Formula; Symmetry; System; Method; Remark; Result; measured
GeSi3O8; C2/m; -; rSCAN; -; direction-averaged hole mass m_h (harmonic mean) 1.253 m_e; -
4H-ZnS; -; started as P63mc (form 2); HSE06@PBE; -; calculated VBM–CBM gap 3.2 eV; band gap 3.85 eV (4H)
InAl2N3; Cmc21; -2% biaxial strain in the (001) plane; DFT (PBE); -; calculated lowest direct band-gap energy E_dir 2.283 eV; -
Ge2CO2; I-4m2; -; MACE-MPA-0+D3(BJ) (machine-learned potential); -; cell volume per atom 12 Å³ per atom; -
CoAuNi2Si4; Pm; -; GFN1-xTB (tight binding); doubtful: it relaxed to a cell whose proportions differ from the given one's by over 8%; cell volume per atom 14 Å³ per atom; -
Ge4SSe2Te; Pm; +3.6% uniaxial strain along [100]; GW (G0W0 from PBEsol); -; calculated lowest direct band-gap energy E_dir 1.131 eV; -
ordered Ge0.75Si0.25O2; P2/m; +2% biaxial strain in the (100) plane; DFT-LDA; -; conduction-band effective mass 0.27 m_e; -
CoRuSi4; I41/amd; -; DFT (PBEsol); -; cell volume per atom 14 Å³ per atom; -
Pb3SnTi2O9; Pmm2; -; DFT (PBEsol); doubtful; direction-averaged hole mass m_h (harmonic mean) 0.537 m_e; -
Ca3WO6; R-3; at 4 GPa; DFT (PBEsol); without LO-TO splitting; highest phonon wavenumber at q = 0 (without LO–TO splitting) 818 cm⁻¹; Ca3WO6 (P21/c) at ambient pressure: highest zone-centre phonon 811 cm⁻¹ (powder, Raman)
Mn2NiGaAl4; Pmmm; -; DFT-LDA; -; "DOS within ~0.2 eV of E_F 0.462 states/eV per atom; spin polarization P close to the Fermi level -13.05 %; maximum local spin moment 2.779 μ_B"; -
MgZnTe2; Cm; -; DFT (PBEsol); -; cell volume per atom 31 Å³ per atom; -